In experiments on unstrained AlAs (cubic, F-43m), the smallest direct gap is 2.95 eV. PBEsol predicts that cubic aluminum arsenide ((110) in-plane biaxial strain of -2.4%) has a theoretical smallest direct gap of 1.925 eV. r2SCAN gives B₂AsBi (P4̄m2, no. 115) (using the B₂AsSb cell parameters) a theoretical smallest direct gap of 0.867 eV. PBE gives zinc-blende BeS (F-43m) a theoretical smallest direct gap of 5.872 eV. Experimentally, InN (P63mc) has a band gap of 0.7 eV (photoluminescence). r2SCAN predicts that B1 indium nitride has a theoretical smallest direct gap of 1.268 eV. GW (G0W0@PBE) gives antifluorite lithium telluride (1.5 GPa) a theoretical smallest direct gap of 4.820 eV. HSE06@PBE predicts that AlB₂N₃ (I4̄m2, no. 119) has a theoretical smallest direct gap of 5.015 eV. Measurements on unstrained CaS (NaCl structure, Fm-3m) find a smallest direct gap of 5.34 eV (2 K, at X). HSE06@PBE gives rock-salt calcium sulfide (Fm3̄m, no. 225) (+2.4% biaxial strain parallel to (001), zero out-of-plane strain) a theoretical smallest direct gap of 4.447 eV. As measured, Al0.5In0.5N (alloy, wurtzite, P63mc) has an optical gap of 2.56 eV (film, sputtered on sapphire, degenerate n-type 10^20-10^21 cm-3, Burstein-Moss shifted). revPBE+D3(BJ) gives indium aluminum nitride (InAlN₂) (R3m, no. 160) ((0001) in-plane biaxial strain of +1.6%) a theoretical smallest direct gap of 0.901 eV. LDA predicts that BeSO4 (I-4) (+2.4% biaxial strain in the (001) plane) has a theoretical smallest direct gap of 7.163 eV. In experiments on Li3Sb (Fm-3m), the smallest direct gap is 3.1 eV (film, optical). PBEsol+D3(BJ) gives cubic lithium antimonide a theoretical smallest direct gap of 2.907 eV. In experiments on LiBaF3 (Pm-3m) at ambient pressure, the optical gap is 10.08 eV (single crystal, VUV absorption edge). PBE0@PBE gives LiBaF3 (Pm-3m) (at 8 GPa) a theoretical smallest direct gap of 9.781 eV. SCAN predicts that Cs₂AuSbCl₆ (Fm3̄m, no. 225) (using the Cs₂AgSbCl₆ cell parameters) has a theoretical smallest direct gap of 1.537 eV.